Computed values

WC-type molybdenum monocarbide by LDA → average volume per atom 9.9 Å3/atom
Pd3Sn [Pmmn] by GGA-PBEsol → average volume per atom 15.7 Å3/atom [experiment: Pd3Sn (Pm-3m): volume = 15.71 Å³/atom (diffraction)]